First-principles data

Calculations on trigonal zirconium diselenide (space group P$\bar{3}$m1) with PBE+D3(BJ) yield an elastic stiffness c44 of 15.21 GPa and a Voigt-Reuss-Hill Poisson ratio ν$_{VRH}$ of 0.200.

With PET-OMAD-S+D3(BJ) (machine-learned potential), we obtain for As3InS3Se3 (space group R3m) an elastic stiffness c44 of 26.93 GPa and a Voigt-Reuss-Hill Poisson ratio ν$_{VRH}$ of 0.278.

With EAM (force field), we obtain for CoNi6Cu (space group P4/mmm) an elastic stiffness c44 of 118.6 GPa, a Voigt-Reuss-Hill Poisson ratio ν$_{VRH}$ of 0.298, a longitudinal wave velocity of the polycrystalline aggregate of 5.618 km s⁻¹, a polycrystalline shear wave velocity of 3.011 km s⁻¹ and an elastic-constant Debye temperature T$_{D}$ of 449.6 K.

Calculations on rhombohedral CaAg$_{4}$As$_{2}$ (space group R$\bar{3}$m) with MACE-MPA-0 (machine-learned potential) yield an elastic stiffness c44 of 19.13 GPa.

With PET-MAD-S 1.6 (machine-learned potential), we obtain for rhombohedral Ge$_{4}$S$_{7}$Se (space group R3m) an elastic stiffness c44 of 27.49 GPa, a Voigt-Reuss-Hill Poisson ratio ν$_{VRH}$ of 0.269, a longitudinal wave velocity of the polycrystalline aggregate of 4.916 km s⁻¹, a polycrystalline shear wave velocity of 2.765 km s⁻¹ and an elastic-constant Debye temperature T$_{D}$ of 338.0 K.

Calculations on Ga2AlP2Sb (space group P3m1) with MACE-MPA-0 (machine-learned potential) yield an elastic stiffness c44 of 30.75 GPa, a Voigt-Reuss-Hill Poisson ratio ν$_{VRH}$ of 0.292, a Vickers hardness (empirical model) of 4.889 GPa, a longitudinal wave velocity of the polycrystalline aggregate of 5.191 km s⁻¹, a polycrystalline shear wave velocity of 2.812 km s⁻¹ and an elastic-constant Debye temperature T$_{D}$ of 325.4 K.

With SevenNet-l3i5 (machine-learned potential), we obtain for trigonal MgZnO$_{2}$ (space group P3m1) an elastic stiffness c44 of 43.17 GPa.

With r2SCAN, we obtain for cubic Li$_{3}$CrS$_{4}$ (space group P$\bar{4}$3m) an elastic stiffness c44 of 2.80 GPa, a largest local magnetic moment (spin contribution) of 1.062 μB and a Voigt-Reuss-Hill Poisson ratio ν$_{VRH}$ of 0.302.

Calculations on alpha-aluminum with PBEsol yield an elastic stiffness c44 of 38.88 GPa. In the lab, Al (Fm-3m) shows a C44 of 28 GPa (fcc, single crystal, 298 K).

With MEAM (force field), we obtain for Mn3FeNi12 (space group P4/mmm) an elastic stiffness c44 of 96.90 GPa.

Calculations on hexagonal PtNiSi (space group P6$_{3}$/mmc) with SevenNet-l3i5 (machine-learned potential) yield an elastic stiffness c44 of 45.13 GPa, a Voigt-Reuss-Hill Poisson ratio ν$_{VRH}$ of 0.398, a longitudinal wave velocity of the polycrystalline aggregate of 4.991 km s⁻¹, a polycrystalline shear wave velocity of 2.054 km s⁻¹ and an elastic-constant Debye temperature T$_{D}$ of 295.9 K.

Calculations on rock-salt zirconium nitride (space group Fm$\bar{3}$m) with PBE yield an elastic stiffness c44 of 119.4 GPa, a Voigt-Reuss-Hill Poisson ratio ν$_{VRH}$ of 0.249, a longitudinal wave velocity of the polycrystalline aggregate of 7.918 km s⁻¹, a polycrystalline shear wave velocity of 4.577 km s⁻¹ and an elastic-constant Debye temperature T$_{D}$ of 658.2 K. In experiments on ZrN (Fm-3m), the C44 is 138 GPa (295 K, neutron scattering), the Poisson's ratio is 0.25 and the Debye temperature is 515 K (B1, calorimetric, computed per mole of metal atoms, not per mole of all atoms, low-temperature specific heat).

With PET-OMat-S (machine-learned potential), we obtain for Fe2N3 (space group P-3m1) an elastic stiffness c44 of 90.33 GPa, a Voigt-Reuss-Hill Poisson ratio ν$_{VRH}$ of 0.345, a longitudinal wave velocity of the polycrystalline aggregate of 8.180 km s⁻¹, a polycrystalline shear wave velocity of 3.978 km s⁻¹ and an elastic-constant Debye temperature T$_{D}$ of 665.2 K.

Calculations on rhombohedral ZrGe$_{5}$N$_{8}$ (space group R$\bar{3}$m) with SevenNet-l3i5 (machine-learned potential) yield an elastic stiffness c44 of 109.5 GPa, a Voigt-Reuss-Hill Poisson ratio ν$_{VRH}$ of 0.253, a longitudinal wave velocity of the polycrystalline aggregate of 7.490 km s⁻¹, a polycrystalline shear wave velocity of 4.309 km s⁻¹ and an elastic-constant Debye temperature T$_{D}$ of 641.4 K.

Calculations on rhombohedral NaLiClBr (space group R3m) with PET-MAD-S 1.6 (machine-learned potential) yield an elastic stiffness c44 of 17.58 GPa, a Voigt-Reuss-Hill Poisson ratio ν$_{VRH}$ of 0.265, a longitudinal wave velocity of the polycrystalline aggregate of 4.122 km s⁻¹, a polycrystalline shear wave velocity of 2.332 km s⁻¹ and an elastic-constant Debye temperature T$_{D}$ of 278.5 K.

With PET-OMAD-S (machine-learned potential), we obtain for tetragonal Na$_{4}$MgCu (space group I422) an elastic stiffness c44 of 6.87 GPa.